Simulation summary

formula & symmetry & case & functional & result & measured \\
\hline
SrLa$_{2}$CoO$_{6}$ & Cmc2$_{1}$ & - & r2SCAN+U & volume 16.1 Å³ per atom & - \\
Ta$_{2}$NiO$_{4}$Se$_{2}$ & Amm2 & - & r2SCAN+rVV10 & density 7.67 g/cm³; cohesive energy 6.32 eV/atom & - \\
Ca3Fe2(SeO3)6 & R-3c & - & r2SCAN+U & net moment per magnetic atom with spins free to turn 0.00 μB & - \\
Cr$_{3}$TiTe$_{6}$ & P-31m & - & r2SCAN meta-GGA & self-consistent anisotropy field in r2SCAN -21.6 T; self-consistent magnetic hardness κ in r2SCAN 0.00; self-consistent bound on the energy product in r2SCAN 0 kJ/m³; magnetisation μ0M in r2SCAN 0.44 T & - \\
NiIr$_{2}$O$_{5}$ & Cm & - & r2SCAN+U & density 10.53 g/cm³; energy above competing phases 44 meV/atom; states at Fermi level 0.37 per eV per atom & - \\
Mg$_{6}$CoRu$_{3}$ & R32 & - & r2SCAN meta-GGA & net magnetic moment 0.00 μB per atom & - \\
Ba2ZnMoO6 & Pmc21 & - & DD-r2SCANH with spin-orbit coupling & computed band gap 4.03 eV & - \\
Cu2CTe3 & P-3m1 & - & r2SCAN+rVV10 & net magnetic moment 0.00 μB per atom & - \\
VOF & P2$_{1}$/c & - & r2SCAN+U & density 4.68 g/cm³ & VOF (rutile, P42/mnm): density 4.46 g/cm³ (directly observed density) \\
In$_{5}$BiSe & Pm & - & PET-MAD, harmonic, on a structure that the potential relaxed and DFT didn't & lowest optical phonon at Γ (negative if imaginary) by a learned potential -6 cm⁻¹; highest phonon at Γ without the LO shift by a learned potential 222 cm⁻¹; lowest phonon among the waves that double the cell (negative if imaginary) by a learned potential -29 cm⁻¹; most imaginary phonon (negative, or 0 if there is none) by a learned potential -29 cm⁻¹; top of the phonon spectrum by a learned potential 223 cm⁻¹ & - \\
D1a WNi$_{4}$ & - & - & r2SCAN meta-GGA & volume 11.3 Å³ per atom & volume 11.67 Å³/atom (diffraction) \\
Mg$_{2}$SnGeO$_{6}$ & P-31c & spin-unpolarized & r2SCAN+U+rVV10 & density 5.28 g/cm³ & - \\
Ta3Fe6GaSn2 & Immm & - & r2SCAN meta-GGA & largest atomic moment 1.95 μB; magnetisation 0.00 T; size of the spin polarisation at Fermi level 0.00 %; lead of parallel spins over the best other order -187 meV per magnetic atom & - \\
RuTaO5 & P-1 & - & r2SCAN+rVV10 & largest atomic moment 1.07 μB; magnetisation 0.00 T & - \\
LiScO2 & I41/amd & - & HSE06 hybrid DFT & formation energy -3.13 eV per atom & - \\
palmierite-type Sr$_{3}$(PO$_{4}$)$_{2}$ & - & - & HSE06 hybrid DFT & computed least direct gap 7.61 eV & - \\